DFT-HSE06 gives CoRu3Cu4 (P4mm) a calculated band-gap energy of 0.00 eV. PBEsol+D3(BJ) gives Cs2AgBiBr6 double perovskite a calculated band-gap energy of 1.00 eV. In experiments on it, the band gap is 2.02 eV.